Computed values

orthorhombic CCa₂Mg₂N₄ (space group Pnma, no. 62) by HSE06 hybrid DFT -> optical permittivity ε_opt 4.21, lowest zone-centre optical mode frequency 48 cm⁻¹, maximum zone-center phonon frequency with LO-TO splitting 2153 cm⁻¹
tetragonal Ac₂O₄Sr (space group I-42d, no. 122) by r2SCAN meta-GGA -> optical permittivity ε_opt 4.31, lowest zone-centre optical mode frequency 57 cm⁻¹, maximum zone-center phonon frequency with LO-TO splitting 490 cm⁻¹, mean polar phonon frequency 150 cm⁻¹
rhombohedral MgO₆TiW (space group R3, no. 146) by r2SCAN meta-GGA -> optical permittivity ε_opt 5.03, lowest zone-centre optical mode frequency 174 cm⁻¹, maximum zone-center phonon frequency with LO-TO splitting 949 cm⁻¹, mean polar phonon frequency 220 cm⁻¹
tetragonal CrNbO₆Ti (space group P-42₁m, no. 113) by PBEsol+U -> optical permittivity ε_opt 7.20, lowest zone-centre optical mode frequency 37 cm⁻¹, maximum zone-center phonon frequency with LO-TO splitting 813 cm⁻¹, lowest IR-active phonon frequency 37 cm⁻¹
triclinic Al₂CaMg₃Na₂S₈ (space group P1, no. 1) by r2SCAN meta-GGA -> optical permittivity ε_opt 3.67, lowest zone-centre optical mode frequency 70 cm⁻¹, maximum zone-center phonon frequency with LO-TO splitting 493 cm⁻¹, mean polar phonon frequency 263 cm⁻¹
monoclinic LiBeF₃ (lithium trifluoroberyllate) (space group C2/c, no. 15) by r2SCAN meta-GGA -> optical permittivity ε_opt 1.90, min. optical phonon freq. 86 cm⁻¹, maximum zone-center phonon frequency with LO-TO splitting 1006 cm⁻¹, inverse effective dielectric constant (1/ε∞ − 1/ε_0) 0.339
monoclinic BaLaO₆ScZr (space group Pc, no. 7) by r2SCAN meta-GGA -> optical permittivity ε_opt 4.57, lowest zone-centre optical mode frequency 72 cm⁻¹, maximum zone-center phonon frequency with LO-TO splitting 730 cm⁻¹, mean polar phonon frequency 158 cm⁻¹
rhombohedral CaHgO₂ (space group R-3m, no. 166) by r2SCANh -> optical permittivity ε_opt 3.74, lowest zone-centre optical mode frequency 121 cm⁻¹, maximum zone-center phonon frequency with LO-TO splitting 751 cm⁻¹
Zn2Ti3O8 (space group R32) by r2SCANh -> optical permittivity ε_opt 4.81, lowest zone-centre optical mode frequency 40 cm⁻¹, maximum zone-center phonon frequency with LO-TO splitting 787 cm⁻¹
trigonal La₄O₂₄Pb₄Ti₇ (space group P3, no. 143) by r2SCANh -> optical permittivity ε_opt 5.90, lowest zone-centre optical mode frequency -54 cm⁻¹, maximum zone-center phonon frequency with LO-TO splitting 811 cm⁻¹
orthorhombic O₄Sr₂Zr (space group Pbca, no. 61) by r2SCAN meta-GGA -> optical permittivity ε_opt 3.84, lowest zone-centre optical mode frequency 65 cm⁻¹, maximum zone-center phonon frequency with LO-TO splitting 781 cm⁻¹, mean polar phonon frequency 140 cm⁻¹
cubic Ag₃PO₄ (silver(I) phosphate) (space group P-43n, no. 218) by r2SCAN meta-GGA -> optical permittivity ε_opt 4.11, lowest zone-centre optical mode frequency -30 cm⁻¹, maximum zone-center phonon frequency with LO-TO splitting 1007 cm⁻¹
rhombohedral Cs₂O₄RbTa (space group R-3, no. 148) by PBE0 -> optical permittivity ε_opt 2.52, lowest zone-centre optical mode frequency 22 cm⁻¹, maximum zone-center phonon frequency with LO-TO splitting 850 cm⁻¹
monoclinic Au₂Cl₆ScTl (space group C2/m, no. 12) by HSEsol -> optical permittivity ε_opt 3.09, lowest zone-centre optical mode frequency 12 cm⁻¹, maximum zone-center phonon frequency with LO-TO splitting 389 cm⁻¹
rhombohedral TlInS₂ (thallium indium sulfide) (space group R-3m, no. 166) by r2SCAN meta-GGA -> optical permittivity ε_opt 8.76, min. optical phonon freq. 43 cm⁻¹, maximum zone-center phonon frequency with LO-TO splitting 285 cm⁻¹, maximum refractive index n over all polarization directions 3.21, average Born effective charge of In 4.03 e [measured: TlInS2 (C2/c): electronic permittivity = 6.55 (in the basal plane, 300 K, Wemple-DiDomenico fit to the visible and near-infrared index)]
Sr3Mn2O7 (space group I4/mmm) by PBEsol+U, on the structure from r2SCAN -> optical permittivity ε_opt 7.39
monoclinic GeLiMgN₅Si₂ (space group P2₁, no. 4) by r2SCAN meta-GGA -> optical permittivity ε_opt 4.34, lowest zone-centre optical mode frequency 172 cm⁻¹, maximum zone-center phonon frequency with LO-TO splitting 1064 cm⁻¹
cubic AcLuO₆RaTi (space group F-43m, no. 216) by PBE0 -> optical permittivity ε_opt 4.56, lowest zone-centre optical mode frequency -172 cm⁻¹, maximum zone-center phonon frequency with LO-TO splitting 786 cm⁻¹
orthorhombic CmTiMoO₆ (space group Pna2₁, no. 33) by HSE06, on the structure from r2SCAN+U -> optical permittivity ε_opt 5.63
triclinic O₂₀SbV₇ (space group P1, no. 1) by r2SCAN meta-GGA -> optical permittivity ε_opt 7.16
hexagonal BaFN₃ (space group P6₃/mmc, no. 194) by HSE06 hybrid DFT -> optical permittivity ε_opt 2.45, lowest zone-centre optical mode frequency 20 cm⁻¹, maximum zone-center phonon frequency with LO-TO splitting 2281 cm⁻¹
tetragonal NbO₆TaZn (space group P4₂nm, no. 102) by HSE06 hybrid DFT -> optical permittivity ε_opt 4.95, lowest zone-centre optical mode frequency -54 cm⁻¹, maximum zone-center phonon frequency with LO-TO splitting 895 cm⁻¹
orthorhombic BeF₄LiNa (space group Pnma, no. 62) by r2SCAN meta-GGA -> optical permittivity ε_opt 1.80, min. optical phonon freq. 67 cm⁻¹, maximum zone-center phonon frequency with LO-TO splitting 976 cm⁻¹, inverse effective dielectric constant (1/ε∞ − 1/ε_0) 0.378
rhombohedral NaTaO₃ (sodium metatantalate) (space group R3c, no. 161) by r2SCAN meta-GGA -> optical permittivity ε_opt 4.61, lowest zone-centre optical mode frequency 76 cm⁻¹, maximum zone-center phonon frequency with LO-TO splitting 954 cm⁻¹, mean polar phonon frequency 105 cm⁻¹
Li4Al2Ti5Nb4O25 (space group P1) by r2SCAN meta-GGA -> optical permittivity ε_opt 4.71, min. optical phonon freq. 58 cm⁻¹, maximum zone-center phonon frequency with LO-TO splitting 1019 cm⁻¹, maximum refractive index n over all polarization directions 2.22, largest principal value of Z*(Nb) 10.04 e
Gd3Y13O24 (space group P1) by HSE06, on the structure from r2SCAN -> optical permittivity ε_opt 3.59
monoclinic GaVO₄ (gallium orthovanadate) (space group C2/m, no. 12) by r2SCAN+U -> optical permittivity ε_opt 4.13, min. optical phonon freq. 72 cm⁻¹, maximum zone-center phonon frequency with LO-TO splitting 1075 cm⁻¹, maximum refractive index n over all polarization directions 2.06, largest principal value of Z*(V) 4.57 e
hexagonal Cu₃Li₂Na₃O₁₂Ti₄ (space group P-62m, no. 189) by r2SCAN+U -> optical permittivity ε_opt 4.94, lowest zone-centre optical mode frequency 68 cm⁻¹, maximum zone-center phonon frequency with LO-TO splitting 772 cm⁻¹, lowest IR-active phonon frequency 163 cm⁻¹, zero-frequency birefringence 2.36
rutile titanium(IV) oxide (space group P4₂/mnm, no. 136) by r2SCANh -> optical permittivity ε_opt 6.35, lowest zone-centre optical mode frequency 81 cm⁻¹, maximum zone-center phonon frequency with LO-TO splitting 829 cm⁻¹ [measured: electronic permittivity = 7.37 (rutile, weighted mean over directions)]
TlInSe2 (space group Fd-3m) by r2SCAN meta-GGA -> optical permittivity ε_opt 14.28, min. optical phonon freq. 37 cm⁻¹, maximum zone-center phonon frequency with LO-TO splitting 176 cm⁻¹, maximum refractive index n over all polarization directions 3.78, average Born effective charge of In 4.83 e
orthorhombic ordered InGeSiAs₀.₂P₀.₈ (space group Pmn2₁, no. 31) by r2SCAN meta-GGA -> optical permittivity ε_opt 12.08
hexagonal Ba₃GeO (space group P6₃/m, no. 176) by HSEsol -> optical permittivity ε_opt 11.85, lowest zone-centre optical mode frequency 56 cm⁻¹, maximum zone-center phonon frequency with LO-TO splitting 376 cm⁻¹, mean polar phonon frequency 82 cm⁻¹